DFT (r2SCAN) gives In on the Zn site (In_Zn) (site 1 of 2) in Mg₄O₇Zn₃ in R3̄m (dopant: In, 11.1%) a length of lattice vector a of 3.020 Å, a c-axis length of 51.88 Å, an average nearest-neighbor distance at the 6-coordinate dopant site of 2.214 Å and a volumetric strain based on volume per atom of 3.024 %. DFT-PBEsol gives In on the Te site (In_Te) in F₃KOTe in P2₁ (dopant: In, 25%) a length of lattice vector a of 5.802 Å and an average nearest-neighbor distance at the 4-coordinate dopant site of 2.052 Å. r²SCAN+D3(BJ) predicts that Cd on the Ni site (Cd_Ni) in O1-nickel dioxide in P3̄m1 (dopant: Cd, 16.7%) has a length of lattice vector a of 2.857 Å, a c-axis length of 4.350 Å, an average nearest-neighbor distance at the 6-coordinate dopant site of 2.103 Å and a volumetric strain based on volume per atom of 5.037 %. DFT (r2SCAN) predicts that C substituting for N (next to 4 Sc and 2 Y) in Y2Sc3InN6 in P2/m (1 in 12) has a length of lattice vector a of 5.748 Å, a b lattice parameter of 3.314 Å, a c-axis length of 8.088 Å, an average nearest-neighbor distance at the 6-coordinate dopant site of 2.370 Å and a volumetric strain based on volume per atom of 0.967 %. hybrid DFT (HSE06) gives GaInMgTe₄ in I4̄ a length of lattice vector a of 6.222 Å and a c-axis length of 12.32 Å. DFT (r2SCAN) gives Cd substituting for Si in Ba3SiO5 in I4/mcm (1 in 4) a length of lattice vector a of 7.281 Å, a c-axis length of 11.68 Å, an average nearest-neighbor distance at the 4-coordinate dopant site of 2.087 Å and a volumetric strain based on volume per atom of 3.075 %. DFT (r2SCAN) gives GePt₉Ti₂ in P4/mmm a length of lattice vector a of 3.920 Å and a c-axis length of 11.81 Å. DFT (r2SCAN) gives CaScZn4 in F-43m a length of lattice vector a of 7.540 Å. DFT (r2SCAN) predicts that K₂O₆Si₂Zn in C222₁ has a length of lattice vector a of 6.295 Å, a b lattice parameter of 9.542 Å and a c-axis length of 10.44 Å. In experiments on K2O6Si2Zn (C2221), a = 6.298, b = 9.554, c = 10.45 Å (293 K, diffraction, on the paper's own axes). r²SCAN+rVV10 predicts that Ga on the Mn site (Ga_Mn) in Br₄CdMn in R3̄m (1-in-4 replacement) has a length of lattice vector a of 3.926 Å, a c-axis length of 37.63 Å, an average nearest-neighbor distance at the 6-coordinate dopant site of 2.740 Å and a volumetric strain based on volume per atom of 0.277 %. DFT (r2SCAN) gives Sn on the B site (Sn_B) in boron nitride (BN) in F4̄3m (1-in-27 replacement) a length of lattice vector a of 3.677 Å, an average nearest-neighbor distance at the 4-coordinate dopant site of 1.890 Å and a volumetric strain based on volume per atom of 5.382 %. DFT-PBEsol predicts that monteponite (cadmium oxide) has a length of lattice vector a of 4.690 Å. In the lab, CdO (Fm-3m) shows a = 4.695 Å (rock salt, X-ray diffraction). DFT (r2SCAN) gives Mg on the Tl site (Mg_Tl) in CuPSe₃Tl in P2₁/c (1-in-8 replacement) a length of lattice vector a of 7.542 Å, a b lattice parameter of 9.511 Å, a c-axis length of 11.31 Å and a volumetric strain based on volume per atom of 0.938 %. r²SCAN+rVV10 gives Ni on the Hg site (Ni_Hg) in cinnabar-type mercury selenide (1-in-12 replacement) a length of lattice vector a of 4.183 Å, a c-axis length of 9.800 Å, an average nearest-neighbor distance at the 2-coordinate dopant site of 2.349 Å and a volumetric strain based on volume per atom of -4.160 %. DFT (r2SCAN) gives Al substituting for Be (site 1 of 2) in BeP2 in C2/c (1 in 8) a length of lattice vector a of 10.13 Å, a b lattice parameter of 10.11 Å, a c-axis length of 7.988 Å, an average nearest-neighbor distance at the 4-coordinate dopant site of 2.318 Å and a volumetric strain based on volume per atom of 2.686 %. DFT-PBEsol predicts that Ba2EuReO6 in Fm-3m (remark: not the ground state) has a length of lattice vector a of 8.422 Å, a density of 7.882 g/cm3, a mean nearest-neighbour distance of 2.174 Å and a shortest nearest-neighbor distance of 1.927 Å. DFT (r2SCAN) gives P substituting for S (site 1 of 2) in Zn2STe in R3m (1 in 8) a length of lattice vector a of 4.042 Å, a c-axis length of 40.37 Å, an average nearest-neighbor distance at the 4-coordinate dopant site of 2.313 Å and a volumetric strain based on volume per atom of -0.554 %. DFT (r2SCAN) gives N on the Sn site (N_Sn) (next to 2 Si and 2 Sn) in ordered Si₀.₅Sn₀.₅ in P1 (1-in-16 replacement) a length of lattice vector a of 4.090 Å, a b lattice parameter of 7.275 Å, a c-axis length of 7.291 Å, an average nearest-neighbor distance at the 4-coordinate dopant site of 2.245 Å and a volumetric strain based on volume per atom of -5.180 %. DFT-PBEsol predicts that CoGdPb₃ in Fmm2 has a length of lattice vector a of 6.834 Å, a b lattice parameter of 6.838 Å, a c-axis length of 10.69 Å, a density of 11.14 g/cm3, a mean nearest-neighbour distance of 2.629 Å and an average nearest-neighbor distance for lead atoms of 2.504 Å. DFT (r2SCAN) predicts that AuGa₄Pd₃Sr₂ in P4̄m2 has a length of lattice vector a of 4.486 Å and a c-axis length of 10.10 Å. DFT (r2SCAN) gives N substituting for C in MgTi2C in R3m (1 in 7) a length of lattice vector a of 3.086 Å, a c-axis length of 22.32 Å, an average nearest-neighbor distance at the 6-coordinate dopant site of 2.084 Å and a volumetric strain based on volume per atom of -0.850 %. DFT (r2SCAN) gives Li on the Zn site (Li_Zn) (site 1 of 2) in CdHgSe₃Zn in P3m1 (1-in-6 replacement) a length of lattice vector a of 4.237 Å, a c-axis length of 20.85 Å, an average nearest-neighbor distance at the 4-coordinate dopant site of 2.601 Å and a volumetric strain based on volume per atom of -0.169 %. DFT (r2SCAN) predicts that Sc2Fe2CSn2 in C2/m has a length of lattice vector a of 11.20 Å, a b lattice parameter of 3.371 Å, a c-axis length of 7.421 Å, a density of 6.221 g/cm3, a mean nearest-neighbour distance of 2.251 Å and a lattice parameter β (conventional cell) of 120.8 deg. r²SCAN+rVV10 gives gallium(II) sulfide (GaS) in R3̄m a length of lattice vector a of 3.589 Å and a c-axis length of 23.26 Å. Measurements on it find a = 3.605, c = 23.45 Å (3-layer polytype, powder X-ray diffraction). DFT (r2SCAN) gives half-Heusler GaLiSi a length of lattice vector a of 5.830 Å. When GaLiSi (F-43m) is measured, a = 6.091 Å (diffraction). DFT (r2SCAN) gives La substituting for Zr in ZrGeO4 in I41/a (1 in 4) a length of lattice vector a of 4.938 Å, a c-axis length of 10.95 Å, an average nearest-neighbor distance at the 8-coordinate dopant site of 2.433 Å and a volumetric strain based on volume per atom of 6.163 %. DFT (r2SCAN) predicts that Hf on the Ta site (Hf_Ta) (3-fold site) in AlC₂Ta₃ in P6₃/mmc (1-in-24 replacement) has a length of lattice vector a of 3.096 Å, a c-axis length of 19.19 Å, an average nearest-neighbor distance at the 3-coordinate dopant site of 2.229 Å and a volumetric strain based on volume per atom of 0.503 %. DFT (r2SCAN) gives S on the Br site (S_Br) in Br₂CuLi₄N in Immm (1-in-10 replacement) a length of lattice vector a of 3.651 Å, a b lattice parameter of 6.245 Å, a c-axis length of 11.80 Å, an average nearest-neighbor distance at the 6-coordinate dopant site of 2.410 Å and a volumetric strain based on volume per atom of -2.239 %. DFT (r2SCAN) predicts that Pb on the Na site (Pb_Na) (site 2 of 2) in CdNa₂O₄Ti in I4̄ (dopant: Pb, 10%) has a length of lattice vector a of 5.133 Å, a c-axis length of 9.281 Å, an average nearest-neighbor distance at the 4-coordinate dopant site of 2.522 Å and a volumetric strain based on volume per atom of 2.028 %. DFT (r2SCAN) gives Ga on the Sn site (Ga_Sn) (next to 1 Si and 3 Sn) in Ge₃Si₇Sn₄ in P1 (1-in-8 replacement) a length of lattice vector a of 4.004 Å, a b lattice parameter of 5.781 Å, a c-axis length of 14.88 Å, an average nearest-neighbor distance at the 4-coordinate dopant site of 2.565 Å and a volumetric strain based on volume per atom of -1.730 %. DFT (r2SCAN) predicts that Mg on the Ti site (Mg_Ti) in D019 trititanium aluminide (1-in-18 replacement) has a length of lattice vector a of 5.769 Å, a c-axis length of 4.646 Å, an average nearest-neighbor distance at the 12-coordinate dopant site of 2.900 Å and a volumetric strain based on volume per atom of 0.858 %. r²SCAN+rVV10 predicts that copper metasilicate (CuSiO₃) in Pmma (remark: not the ground state) has a length of lattice vector a of 8.563 Å, a b lattice parameter of 2.831 Å and a c-axis length of 4.621 Å. Experiment gives CuSiO3 (Pmma) a = 8.774, b = 2.833, c = 4.636 Å (orthorhombic, CuGeO3 type, powder, standard setting, X-ray diffraction, on the paper's own axes).